First-principles data

With PBEsol, we obtain for MnHfF6 in Fm-3m (spins parallel) a largest spin moment on one atom of 4.580 μB.
Calculations on FeOI in P2/c with PBE0 yield a largest spin moment on one atom of 3.975 μB.
With PBEsol+SOC, we obtain for NaUF6 in R-3 a largest spin moment on one atom of 0.837 μB and a largest orbital moment on one atom, in size of 0.992 μB.
With HSE06, we obtain for MoPO5 in C2/c (at 8 GPa) a largest spin moment on one atom of 0.872 μB.
Calculations on Li$_{3}$NpO$_{4}$ in Fmmm with PBEsol+U yield a largest spin moment on one atom of 2.345 μB.
Calculations on Mg$_{2}$RuFeO$_{6}$ in R3 (ordered R3 structure with 23% unlike-atom pairs) with HSEsol (remark: doubtful: the run may have ended in a false, metastable or unconverged electronic or spin state) yield a largest spin moment on one atom of 4.168 μB.
Calculations on FeCu2Ga in Fm-3m (at 6 GPa) with PBEsol yield a largest spin moment on one atom of 2.555 μB.
Calculations on LaCuF$_{6}$ in R$\bar{3}$m with HSE06 yield a largest spin moment on one atom of 1.222 μB.
With PBEsol, we obtain for RbAgRuCl$_{6}$ in P312 a largest spin moment on one atom of 1.196 μB.
With PBEsol, we obtain for Sr2LaRuO6 (strontium lanthanum ruthenium oxide) in P-1, triclinic (remark: doubtful: differences from other cells or methods may come from unequal k-meshes, smearings or other settings) a largest spin moment on one atom of 1.511 μB.
Calculations on CsFeI$_{3}$ in P6$_{3}$/mmc (antiferromagnetic order between adjacent (0001) planes) with r2SCAN yield a largest spin moment on one atom of 3.573 μB.
Calculations on Ba$_{3}$HfMn$_{2}$O$_{9}$ in P$\bar{3}$m1 (+4.5% [0001]/[11$\bar{2}$0] shear strain) with PBEsol+U yield a largest spin moment on one atom of 2.853 μB.
With PBEsol, we obtain for SrV$_{10}$O$_{15}$ in Cmce (+3% strain along [010], no Poisson relaxation) a largest spin moment on one atom of 1.276 μB, an energy relative to the unstrained cell of 8.679 meV/atom and a uniaxial stress, positive in tension of 9.084 GPa.
With PBEsol+U, we obtain for AgMnInTe$_{3}$ in Cm (120° spin-spiral state) a largest spin moment on one atom of 4.481 μB and an energy relative to the parallel start of -8.545 meV per Mn atom.
Calculations on Sr2MnN2O8 in C2/m with optPBE-vdW yield a largest spin moment on one atom of 4.400 μB.
With PBEsol+SOC, we obtain for wolframite-type NiMoO$_{4}$ (at 20 GPa) a largest spin moment on one atom of 1.454 μB and a largest orbital moment on one atom, in size of 0.131 μB. Measurements on NiMoO4 (C2/m) at ambient pressure find an ordered moment of 1.62 μB (for Ni, 1.5 K, neutron powder diffraction).
Calculations on CrFBr2 in Immm with LDA yield a largest spin moment on one atom of 2.725 μB, a magnetocrystalline anisotropy (positive for an easy axis) of 0.052 meV/atom, a magnetocrystalline anisotropy per volume (positive for an easy axis) of 0.387 MJ/m³ and an orbital moment of the most magnetic element of -0.009 μB.
Calculations on CoB$_{2}$O$_{4}$ in C2/c (up-up-down-down magnetic structure) with r2SCAN yield a largest spin moment on one atom of 2.647 μB and an energy relative to the parallel start of 204.3 meV per Co atom.
With LAK, we obtain for PbCoF$_{4}$ in C2/m a largest spin moment on one atom of 2.772 μB.
Calculations on Co2SbAsO6 in Cmcm with PBE+U yield a largest spin moment on one atom of 2.720 μB.
Calculations on MnPd$_{5}$ in Amm2 (under uniaxial strain of -1.5% in the [100] direction) with r2SCAN (remark: doubtful: the result may have an error that comes from the set-up or the analysis) yield a largest spin moment on one atom of 4.301 μB.
With r2SCAN, we obtain for ordered Mg$_{2}$Hf$_{0.5}$Zr$_{0.5}$FeRh$_{4}$ in I4/mmm a largest spin moment on one atom of 3.429 μB.
Calculations on Rb$_{2}$FeF$_{5}$ in P4/mmm with mBEEF yield a largest spin moment on one atom of 4.236 μB. Measurements on Rb2FeF5 (Pnma) find an ordered moment of 3.4 μB (for Fe, extrapolated to low temperature, non-collinear, neutron diffraction).
Calculations on ordered Cs$_{1.5}$Rb$_{0.5}$IrClBr$_{5}$ in Pmm2 (at 4 GPa) with LDA (remark: doubtful: the smearing may have much effect on the result) yield a largest spin moment on one atom of 0.001 μB.